MgCu2-type lanthanum dialuminide | r²SCAN | cell volume per atom: 22 Å^3/atom
hexagonal InAlSnO5 in P63mc | r2SCAN+rVV10 | cell volume per atom: 11 Å^3/atom
monoclinic Y2NiSi2 in C2/m | r²SCAN | cell volume per atom: 19 Å^3/atom
tetragonal ThMn2GeSi in I4mm | r²SCAN | cell volume per atom: 18 Å^3/atom
trigonal MoMnCo2 in P3m1 | r²SCAN | cell volume per atom: 13 Å^3/atom
rhombohedral K4Cr4Te7Se in R3m | r2SCAN+rVV10 | cell volume per atom: 28 Å^3/atom
cubic Nb7Al in Pm-3, no spin | r²SCAN | cell volume per atom: 18 Å^3/atom
monoclinic Ag2CoGe2Te5 in Cm | r²SCAN | cell volume per atom: 26 Å^3/atom
RbZnSb in P63/mmc | r2SCAN+rVV10 | cell volume per atom: 33 Å^3/atom
triclinic BiV2O6 in P-1 | r2SCAN+U | cell volume per atom: 12 Å^3/atom
rhombohedral NaTi2VN4 in R-3m | GGA-PBEsol | cell volume per atom: 10 Å^3/atom
monoclinic Al2SiO5 in C2/c | SCAN | cell volume per atom: 8 Å^3/atom [experimental value: Al2SiO5 (P-1): volume = 9.17 Å³/atom (298 K, diffraction)]
tetragonal Cu5NbO4 in P4/n, no spin | r²SCAN | cell volume per atom: 13 Å^3/atom
triclinic Cu2HfO4 in P-1 | r²SCAN | cell volume per atom: 11 Å^3/atom
trigonal scandium monoboride in P3m1 | r²SCAN | cell volume per atom: 14 Å^3/atom
Mg2Ti3O8 in R-3m | HSE | cell volume per atom: 12 Å^3/atom
orthorhombic Fe2OCl4 in Pnnm | r2SCAN+U+rVV10 | cell volume per atom: 23 Å^3/atom
orthorhombic In2MoO5 in Pnma | r2SCAN+U | cell volume per atom: 12 Å^3/atom
triclinic Pd3InAs3 in P1 | r2SCAN+rVV10 | cell volume per atom: 18 Å^3/atom
tetragonal MgBe8C3N2 in I-4m2 | r²SCAN | cell volume per atom: 7 Å^3/atom
trigonal Cd5MnO4(OH)7F2 in P3m1 | r2SCAN+rVV10 | cell volume per atom: 13 Å^3/atom
kesterite Ag2ZnSiS4 | r2SCAN+rVV10 | cell volume per atom: 20 Å^3/atom
orthorhombic SrTiInSi2 in Pnma | r²SCAN | cell volume per atom: 23 Å^3/atom
cubic palladium ditelluride in Pa-3 | r²SCAN | cell volume per atom: 25 Å^3/atom [experimental value: PdTe2 (P-3m1): volume = 23.90 Å³/atom (113 K, diffraction)]